Compound, Symmetry, System, Method, Remark, Result, expt.
anti-bixbyite zinc nitride, -, -, HISS, -, calculated widest gap near the Fermi level 1.659 eV; calculated gap between filled and empty levels 1.659 eV, "Zn3N2 (cubic anti-bixbyite, Ia-3): band gap = 1.2 eV (film, optical transmittance and reflectance)"
SrCrF5, No. 15, -, r²SCANh, -, calculated widest gap near the Fermi level 3.880 eV; calculated gap between filled and empty levels 3.880 eV; largest spin moment on one atom 2.541 μB, -
In3Ga4P6As, No. 44, -, hybrid DFT (HSE06), -, calculated widest gap near the Fermi level 1.621 eV; calculated gap between filled and empty levels 1.621 eV, -
K3CuC4N4, No. 161, "substitutional boron impurity at the carbon site (2-fold site), 1 in 8", evGW0@r²SCAN, -, calculated widest gap near the Fermi level 3.479 eV; calculated gap between filled and empty levels 3.352 eV, -
RbCl3, No. 2, "substitutional bromine impurity at the chlorine site (site 2 of 3), 1 in 18", HLE16, -, calculated widest gap near the Fermi level 2.679 eV; calculated gap between filled and empty levels 2.679 eV, -
CaB2N4H16, No. 12, "substitutional cadmium impurity at the boron site, 1 in 6", HSE06+D3(BJ), -, calculated widest gap near the Fermi level 2.697 eV; calculated gap between filled and empty levels 2.344 eV; net spin moment of the cell 1 μB; largest spin moment on one atom 0.191 μB, -
MgLaNO, No. 29, "neutral oxygen-site vacancy, 32-atom cell", hybrid DFT (HSE06), -, calculated widest gap near the Fermi level 1.036 eV; calculated gap between filled and empty levels 1.036 eV, -
double perovskite Ca2MnWO6, -, "substitutional niobium impurity at the tungsten site, 1 in 4", PBE0-1/3, not the ground state; doubtful, calculated widest gap near the Fermi level 3.479 eV, -